crystal; space group; case; expt.; functional; volume [Å3/atom]
ordered Cd₀.₅Zn₀.₅Se₀.₅Te₀.₅; R3m, rhombohedral; -; -; GGA-PBE; 29
Ca3SiO; Imma; +1% biaxial strain in the (001) plane; unstrained Ca3SiO (Pnma): volume = 20.98 Å³/atom (diffraction); PET-OMAD-S (machine-learned potential); 21
orthorhombic BaTiO₃; -; -; volume = 12.85 Å³/atom (diffraction); GGA-PBE; 14
PbMnCl₆; Pmma, orthorhombic; -; -; rVV10; 27
NaMgBO3; C2/c; -0.5% uniaxial strain along [100]; unstrained NaMgBO3 (C2/c): volume = 10.02 Å³/atom (295 K, diffraction); GGA-PBE; 10
Ba₅In₄S₇Te₄; Imm2, orthorhombic; -1% equibiaxial strain in (001); unstrained Ba5In4S7Te4 (Imm2): volume = 31.43 Å³/atom (293 K, diffraction); GGA-PBEsol; 30
cubic Laves phase SrPd₂; Fd3̄m, cubic; -; volume = 19.77 Å³/atom (diffraction); GGA-PBE; 21
ordered In₀.₂₅Ga₀.₇₅As₀.₅Sb₀.₅; P3m1, trigonal; +2.4% equibiaxial strain in (0001); -; AM05; 29